DFT results

DFT (r2SCAN) gives ZnLi$_{15}$Si$_8$ (R3m, #160) a DOS within ~0.4 eV of E$_F$ of 0.189 states/eV per atom. DFT-PBE gives the (110) surface of PdAu (Pm-3m) (11.4 Å film) a theoretical energy band gap of 0.00 eV. DFT-PBEsol predicts that As substituting for S in Li3NbS4 (P-43m) (6.25% As) has a total spin moment m$_s$ of the cell of 0.999 μ_B and a highest spin moment of any atom of 0.290 μ_B. DFT-PBE predicts that a neutral missing cadmium atom in greenockite (cadmium sulphide) (supercell size: 36 atoms) (remark: doubtful: the moment doesn't fit the electron count, so bands are partly filled on this k-mesh) has a total spin moment m$_s$ of the cell of 1.25 μ_B and a highest spin moment of any atom of 0.135 μ_B. Measurements on NiCrO4 (Cmcm) find a = 5.484, b = 8.22, c = 6.127 Å (diffraction, on the paper's own axes). DFT-PBEsol gives nickel chromate (Cmcm, #63) a ρ of 4.364 g/cm^3, an average nearest-neighbor distance of 1.703 angstrom, a length of lattice vector a of 5.430 angstrom, a lattice parameter b of 8.088 angstrom, a c lattice constant of 6.054 angstrom and a mean separation ⟨d⟩ between nickel and its 6 closest neighbors of 1.983 angstrom. DFT-PBE predicts that hcp Ir (P63/mmc) has a length of lattice vector a of 2.750 angstrom and a c lattice constant of 4.453 angstrom. DFT-PBE predicts that the (11-20) surface of TiTa3C3 (R3m) (6.1 Å film) has a WF of 3.41 eV. DFT-PBE predicts that a neutral silicon interstitial in Ta$_3$Ti$_3$C$_4$Si$_2$ (P3m1, #156) (supercell size: 48 atoms) has a largest displacement of a host atom of 0.835 angstrom. DFT (r2SCAN) predicts that a nitrogen dopant on a carbon site (next to 3 Mo and 1 Si) in MoSiC$_2$ (P6$_3$mc, #186) (1 out of 16) (remark: doubtful: the average over energy may be far from the value at the Fermi level itself, and can even change the other way) has a DOS within ~0.4 eV of E$_F$ of 0.478 states/eV per atom. PET-OMat-S (machine-learned potential) gives ordered Hg$_{0.4}$Zn$_{0.6}$S (R3m, #160) a min. optical phonon freq. at Γ (imag. as negative) of 22.57 1/cm. rVV10 gives the SnGeSi (010) surface (Cm, #8) (slab thickness 4.2 Å, H-passivated) a valence band maximum below the vacuum level of 5.04 eV. WC predicts that a neutral missing nitrogen atom (site 1 of 6) in Al$_2$Ga$_3$InN$_6$ (P3m1, #156) (supercell size: 36 atoms) has a theoretical width of the largest electronic gap close to E$_F$ of 1.893 eV and a theoretical energy gap between occupied and unoccupied states of 0.000 eV.